[PBE+U] wolframite-type MnMoO4 (space group P2/c): Mn spin moment = 4.17 μB
[BEEF-vdW] Be3Mn4Si3O12S (space group P-43n): Mn spin moment = 4.03 μB
[r2SCAN meta-GGA] manganese silicide (Mn3Si) (space group Fm-3m): Mn spin moment = 3.10 μB [experimental value: ordered moment = 1.72 μB (DO3, for Mn, B site)]
[OFR2] hexagonal Mn5Si3: Mn spin moment = 2.83 μB [experimental value: ordered moment = 2.3 μB (for Mn, the largest of the sites' moments)]
[SCAN] manganese zinc arsenide (Mn2ZnAs2) (space group P-3m1): Mn spin moment = 3.62 μB
[HSEsol] columbite-(Mn) (MnNb2O6): Mn spin moment = 4.19 μB
[r2SCAN+D3] ScMn2 Laves phase: Mn spin moment = 3.29 μB
[AM05] hausmannite (Mn3O4): Mn spin moment = 3.65 μB [experimental value: ordered moment = 3.05 μB (hausmannite, for Mn, 29 K, octahedral B site)]
[revPBE] CsMnBr3 (space group P63/mmc): Mn spin moment = 4.43 μB [experimental value: ordered moment = 3.3 μB (for Mn, extrapolated to 0 K, by neutron scattering)]
[DFT-LDA] wolframite-type MnWO4: Mn spin moment = 3.63 μB [experimental value: ordered moment = 4.5 μB (wolframite, monoclinic P2/c, for Mn, 9 K, neutron diffraction)]
[vdW-DF3-opt2] L21 Mn2VGa: Mn spin moment = 1.31 μB, V spin moment = 0.67 μB [experimental value: ordered moment = -1.28 μB (for Mn, 295 K, neutron diffraction at room temperature), ordered moment = 0.7 μB (for V, with roughly 8% anti-site disorder, at 6 K, by neutron diffraction)]
[PBE0] beta-MnS (space group F-43m): Mn spin moment = 4.30 μB [experimental value: ordered moment = 5 μB (β, zinc blende, for Mn)]
[vdW-DF-cx] barium manganese oxide (BaMnO3) (space group P63mc): Mn spin moment = 2.15 μB [experimental value: BaMnO3 (P63/mmc): ordered moment = 1.31 μB (for Mn, 1.7 K, neutron powder diffraction)]
[HSEsol] Mn-Pd compound MnPd (space group Pm-3m): Mn spin moment = 4.33 μB [experimental value: MnPd (CuAuI type, P4/mmm): ordered moment = 4.4 μB (for Mn, 298 K, neutron diffraction)]
[r2SCAN+U] calcium manganese oxide (CaMn2O4) (space group Pbcm): Mn spin moment = 3.29 μB [experimental value: ordered moment = 3.6 μB (orthorhombic, for Mn, 4.2 K)]
[rVV10] Heusler Ru2MnGa (space group Fm-3m): Mn spin moment = 2.44 μB
[rev-vdW-DF2] cubic Cs2KMnF6: Mn spin moment = 3.17 μB
[PBE0] MnPS3 (space group C2/m): Mn spin moment = 4.47 μB [experimental value: ordered moment = 4.43 μB (for Mn, by neutron diffraction)]
[AM05] Mn-Ni compound MnNi (space group P4/mmm): Mn spin moment = 2.79 μB, Ni spin moment = 0.00 μB [experimental value: MnNi (CuAu (L1_0) type, P4/mmm): ordered moment = 4 μB (for Mn, 77 K, neutron diffraction)]
[BEEF-vdW] iseite (Mn2Mo3O8): Mn spin moment = 4.06 μB, Mo spin moment = 0.00 μB [experimental value: ordered moment = 4.2 μB (for Mn, with the two Mn sites' moments constrained to be equal, at 2 K, by neutron diffraction, on a powder)]
[r2SCAN meta-GGA] Mn-Pt compound MnPt (space group P4/mmm): Mn spin moment = 4.04 μB [experimental value: ordered moment = 4.3 μB (for Mn, neutron diffraction)]
[PBE0] K2Mn(SO4)2·2H2O (space group P-1): Mn spin moment = 4.30 μB
[PBE+U] cubic RbMnF3: Mn spin moment = 4.28 μB
[revPBE+D3] B20 MnSi (space group P213): Mn spin moment = 0.94 μB [experimental value: ordered moment = 0.4 μB (cubic B20, for Mn, helimagnetic ordered state)]